Simulation summary

G₀W₀@PBE run on half-Heusler NiHoSb, r2SCAN-optimized structure (remark: 4f levels left out) finished: computed bandgap energy = 0.40 eV [lab value: band gap 0.15 eV (thermal activation gap)]
GW (G₀W₀@r2SCAN) run on sulvanite-type copper vanadium selenide finished: computed bandgap energy = 1.64 eV
DFT-HSE06 run on CoAlF5 in Immm finished: computed bandgap energy = 5.19 eV
DFT-HSE06 run on Ba2NbO4 in P21/c finished: computed bandgap energy = 1.35 eV
DFT-HSE06 run on sodium lithium copper fluoride (NaLi4Cu3F12) in Im-3 finished: computed bandgap energy = 0.52 eV
GW (G₀W₀@r2SCAN) run on CuGaSnSe4 in I-4 finished: computed bandgap energy = 1.48 eV [lab value: CuGaSnSe4 (tetragonal): band gap 1.42 eV]
DFT-HSE06 run on CaBa2AsO6 in Fm-3m finished: computed bandgap energy = 0.23 eV
DFT-HSE06 run on Al3Na4Si3O12 in P-43n finished: computed bandgap energy = 0.94 eV
GW (G₀W₀@r2SCAN) run on PtSe2 in R-3m finished: computed bandgap energy = 0.81 eV [lab value: PtSe2 (1T, P-3m1): band gap 0.62 eV (film, bilayer, scanning tunneling spectroscopy)]
DFT-HSE06 run on indium molybdenum sulfide (InMo4S8) in F-43m finished: computed bandgap energy = 1.11 eV
DFT-HSE06 run on MoOF2 in I4/m finished: computed bandgap energy = 1.82 eV
DFT-HSE06 run on lithium copper plutonium sulfide (Li4CuPu3S8) in R-3m finished: computed bandgap energy = 0.23 eV
DFT-HSE06 run on silver iron oxide (Ag2FeO4) in Fddd finished: computed bandgap energy = 0.41 eV
DFT-HSE06 run on Cu2InBr8 in C2/m finished: computed bandgap energy = 0.42 eV
G₀W₀@PBE run on CsCu2I3 in Cmcm, on the r2SCAN+rVV10 structure finished: computed bandgap energy = 3.64 eV
DFT-HSE06 run on lithium copper protactinium telluride (Li2Cu2PaTe4) in C2/m finished: computed bandgap energy = 0.37 eV
GW (G₀W₀@r2SCAN) run on InZnON in Pca21 finished: computed bandgap energy = 1.38 eV
DFT-HSE06 run on PtBaIO6 in P312 finished: computed bandgap energy = 1.31 eV
GW (G₀W₀@HSE06) run on potassium platinum arsenide (K2PtAs2) in Cmcm finished: computed bandgap energy = 1.16 eV
DFT-HSE06 run on MnMgSbO6 in P-31c finished: computed bandgap energy = 0.14 eV
DFT-HSE06 run on PtCdSbO6 in P-31c finished: computed bandgap energy = 0.39 eV
DFT-HSE06 run on cesium sodium mercury fluoride (Cs2NaHgF6) in Fm-3m finished: computed bandgap energy = 0.71 eV
r2SCAN+U run on La7AgMn8O23 in Pm finished: computed bandgap energy = 0.00 eV
GW (G₀W₀@HSE06) run on SnHgCu2Se3S in Cm finished: computed bandgap energy = 0.51 eV
GW (G₀W₀@HSE06) run on Cu2CdSnTe2S2 in Fmm2 finished: computed bandgap energy = 0.82 eV
GW (G₀W₀@r2SCAN) run on LSO (lutetium oxyorthosilicate) finished: computed bandgap energy = 7.14 eV [lab value: optical gap 6.6 eV (8 K)]
DFT-HSE06 run on thallium cerium chromium oxide (TlCeCr2O8) in C2/m finished: computed bandgap energy = 1.96 eV
r2SCAN+rVV10 run on NaBr2Cl6 in C2/c finished: computed bandgap energy = 0.20 eV
GW (G₀W₀@HSE06) run on clinosafflorite (cobalt diarsenide) finished: computed bandgap energy = 0.44 eV [lab value: band gap 0.35 eV (thermal gap, approximate)]
DFT-HSE06 run on Ti3PoCl7 in P3m1 finished: computed bandgap energy = 2.15 eV
DFT-HSE06 run on nickel chromium sulfide (Ni3CrS4) in P-43m finished: computed bandgap energy = 0.49 eV
GW (G₀W₀@r2SCAN) run on PaOBr3 (protactinium oxytribromide) in C2/m finished: computed bandgap energy = 3.78 eV